Calculated properties

Compound & Symmetry & Case & expt. & Theory & Remark & Result \\
\hline
vanadium nickel phosphide (V$_{4}$Ni$_{2}$P$_{3}$) & - & (010) film, about 10 Å thick ({10-10} on the underlying hexagonal axes), with Nb for the outermost V & - & HSE06 & - & calculated band gap 0.0 eV \\
nickel bismuth selenide (Ni$_{3}$Bi$_{2}$Se$_{2}$) & I2$_{1}$3 & - & - & rMS-RPBEl & - & density of states within about 0.4 eV of the Fermi level 0.324 states/eV per atom \\
YGe & I41/amd & (001) surface, 5.3 Å film & - & PET-MAD-S 1.6 (machine-learned potential) & - & surface energy 1.0 J/m2 \\
hafnium titanium molybdenum nitride (HfTiMo$_{2}$N$_{2}$) & Pm & neutral molybdenum-on-titanium antisite (Mo$_{Ti}$), 24-atom cell, from the pure elements & - & HSE06 & doubtful: it includes the strain energy of another functional's geometry & formation energy 2.2 eV \\
WTiO4 & I-4m2 & - & - & PBEsol & - & bulk modulus 196 GPa \\
AgInTe2 & I-42d & Co substituting for Ag, 1 in 8 & undoped AgInTe2 (I-42d): band gap 0.96 eV & HSE06 & doubtful: the moment doesn't fit the electron count, so bands are partly filled on this k-mesh & calculated widest gap near the Fermi level 0.541 eV; calculated gap between filled and empty levels 0.000 eV; net spin moment of the cell 2.25 μB; largest spin moment on one atom 2.082 μB \\
CScSeY & R3m & - & - & r²SCAN+rVV10 & - & volume 18 Å³/atom \\
platinum silver bismuth oxide (PtAgBi$_{2}$O$_{6}$) & R3 & nitrogen dopant on an oxygen site (N$_{O}$) (4-fold site), 1 in 18 & - & PBEsol & - & substitution energy 3.0 eV \\
As$_{2}$Cr$_{3}$O$_{2}$Sr$_{2}$ & C2 & - & - & PBEsol+DMFT & - & largest lasting moment of a d shell in the paramagnet 3.631 μB; largest instantaneous moment of a d shell 3.742 μB \\
vanadium disulfide & Cmce & sheet, 1 layer & - & LDA & - & density of states within about 0.2 eV of the Fermi level 0.995 states/eV per atom; largest spin moment on one atom 0.016 μB \\
manganese tin nitride (Mn$_{3}$SnN) & Cmcm & - & - & HSE06 & doubtful: it relaxed to a cell whose proportions differ from the given one's by over 8% & volume 16 Å³/atom \\
1T-hafnium diselenide & - & tellurium dopant on a hafnium site (Te$_{Hf}$), 25% Te & undoped HfSe2 (1T octahedral layered, P-3m1): band gap 1.13 eV & CAM-B3LYP & doubtful: differences from other cells or methods may come from unequal k-meshes, smearings or other settings & calculated widest gap near the Fermi level 3.959 eV; calculated gap between filled and empty levels 3.959 eV \\
Sc$_{6}$Ag$_{5}$Sn intermetallic & - & (001) film, about 7 Å thick ({110} on the underlying cubic axes) & - & HSEsol & - & calculated band gap 0.0 eV \\
Nb5Au & Cmmm & (100) surface, 4.6 Å film & - & r2SCAN & - & density of states within about 0.2 eV of the Fermi level 1.111 states/eV per atom \\
D011 nickel trialuminide & - & (001) surface, 9.6 Å film & - & r2SCAN & - & surface energy 1.4 J/m2 \\
NbSe$_{3}$TeW & P3m1 & neutral missing tellurium atom (V$_{Te}$) (site 2 of 2), 48-atom cell, from the pure elements & - & HSE06 & doubtful: it includes the strain energy of another functional's geometry & formation energy 2.3 eV \\
manganese titanium oxide (Mn$_{2}$Ti$_{3}$O$_{8}$) & C2/m & - & - & r2SCAN & not the ground state & mean electron effective mass 1.39 m_e \\
Cl$_{4}$Cs$_{2}$O$_{2}$Ru & I4/mmm & - & - & r2SCAN & - & formation energy -1.5 eV/atom \\
GeHfO$_{8}$Si$_{2}$ & Immm & neutral silicon-on-hafnium antisite (Si$_{Hf}$), 48-atom cell, from the pure elements & - & AM05 & doubtful: it includes the strain energy of another functional's geometry & formation energy 1.6 eV \\
LaScPd2Ga2 & P-3m1 & (10-10) surface, 11.5 Å film & - & vdW-DF & doubtful & density of states within about 0.2 eV of the Fermi level 0.847 states/eV per atom \\
ilmenite-type ZnSnO3 & R-3 & Co substituting for Sn, 1 in 8 & undoped ZnSnO3 (R-3): optical gap 3.7 eV (at an unstated temperature, by optical absorption) & HSE06 & doubtful & calculated widest gap near the Fermi level 2.129 eV \\
YPd$_{2}$Zn$_{4}$ intermetallic & P4$_{2}$/mnm & (100) surface, 3.7 Å film & - & r²SCAN+D3(BJ)-ATM & - & calculated band gap 0.0 eV \\
Y$_{6}$PdBi$_{2}$ intermetallic & P$\bar{6}$2m & (10$\bar{1}$0) surface, 21.7 Å film & - & HSE12s & - & density of states within about 0.2 eV of the Fermi level 0.954 states/eV per atom \\
Ba2Au & I4/mmm & neutral Ba interstitial, 27-atom cell, Ba-rich & - & vdW-DF2 & doubtful: it includes the strain energy of another functional's geometry & formation energy 3.0 eV \\
Ti3Nb3GeSi2 & P-62m & - & - & r2SCAN & - & lattice constant a 6.850 Å; lattice constant c 3.557 Å; density 6.332 g/cm³; mean distance to the nearest neighbour 2.594 Å; shortest distance between two atoms 2.507 Å \\
HfZr3Se4H8 & R3m & - & - & AM05 & - & formation energy -0.8 eV/atom \\
rubidium actinium lanthanum sulfide (Rb$_{2}$AcLaS$_{4}$) & P2/m & phosphorus dopant on a sulfur site (P$_{S}$) (next to 2 Ac, 1 La and 3 Rb), 1 in 16 & - & r2SCAN & doubtful & largest spin moment on one atom 0.639 μB \\
RhCo$_{2}$Ni$_{3}$Al$_{6}$ intermetallic & P4/mmm & neutral missing cobalt atom (V$_{Co}$), 48-atom cell & - & BEEF-vdW & - & density of states within about 0.4 eV of the Fermi level 0.460 states/eV per atom; spin polarisation near the Fermi level 3.87 %; net spin moment of the cell 3.393 μB; largest spin moment on one atom 0.543 μB \\
indium aluminum nitride (InAlN$_{2}$) & Pmn2$_{1}$ & neutral missing indium atom (V$_{In}$) (site 2 of 2), 32-atom cell & Al0.5In0.5N (alloy, wurtzite, P63mc): optical gap 2.56 eV (film, sputtered on sapphire, degenerate n-type 10^20-10^21 cm-3, Burstein-Moss shifted) & HSE06 & - & calculated widest gap near the Fermi level 0.686 eV; calculated gap between filled and empty levels 0.686 eV; net spin moment of the cell 3 μB; largest spin moment on one atom 0.657 μB \\
Ag$_{3}$Au$_{5}$Sn$_{8}$ intermetallic & C2/m & - & - & rMS-RPBEl & doubtful: it includes the strain energy of another functional's geometry & formation energy -0.2 eV/atom \\
BaLaNO & Pca21 & - & - & r²SCAN+D3(BJ) & doubtful: it relaxed to a cell whose proportions differ from the given one's by over 8% & hole mass (harmonic mean over directions) 1.687 m_e \\
iridium aluminum silicide (IrAl$_{6}$Si$_{2}$) & P$\bar{6}$2m & (10$\bar{1}$0) surface, 17.3 Å film & - & PBEsol & - & work function 3.9 eV \\